Within r²SCAN+rVV10, from the Fermi surface, Sb3SeS3 [P-1, #2] is found to have a mean plasma frequency of 2.52 eV.

α-AlLuB4 was studied in r²SCAN, from the Fermi surface, where its mean plasma frequency equals 4.09 eV.

Within r²SCAN, from the Fermi surface, LaNiSi2 [Cmcm] is found to have a mean plasma frequency of 4.29 eV.

Pt2Mo-type MoNi2 [Immm] was studied in r²SCAN, from the Fermi surface, where its mean plasma frequency equals 5.42 eV.

Within r²SCAN, from the Fermi surface, Hf3ScN4 [Pm-3m, #221] is found to have a mean plasma frequency of 8.02 eV.

Within r²SCAN, from the Fermi surface, Sc5NbRu6 [P-3m1] is found to have a mean plasma frequency of 5.38 eV.

Within r²SCAN, from the Fermi surface, YHf3N4 [Cmmm] is found to have a mean plasma frequency of 7.18 eV.

Within r²SCAN, from the Fermi surface, In3S4 [Fd-3m, #227] is found to have a mean plasma frequency of 3.55 eV.

Within r²SCAN, from the Fermi surface, CuTi5Sb3 [P63/mcm, #193] is found to have a mean plasma frequency of 2.54 eV.

rock-salt TaC [Fm-3m] was studied in r²SCAN, from the Fermi surface, where its mean plasma frequency equals 8.48 eV. In experiments on it, the plasma energy is 7.9 eV (fit to optical phase data).

YPtAl [Pnma] was studied in r²SCAN, from the Fermi surface, where its mean plasma frequency equals 3.56 eV.

Within r²SCAN, from the Fermi surface, TcMg3N4 [Pmn21, #31] is found to have a mean plasma frequency of 0.48 eV.

CuZr4P [P4/mcc, #124] was studied in r²SCAN, from the Fermi surface, where its mean plasma frequency equals 3.00 eV.

Within r²SCAN+rVV10, from the Fermi surface, Bi2Zr [I4/mmm, #139] is found to have a mean plasma frequency of 5.85 eV.

RhPt2Ge [I4/mcm, #140] was studied in r²SCAN, from the Fermi surface, where its mean plasma frequency equals 3.25 eV.

Nb3Te2 [I4/mmm, #139] was studied in r²SCAN+rVV10, from the Fermi surface, where its mean plasma frequency equals 4.13 eV.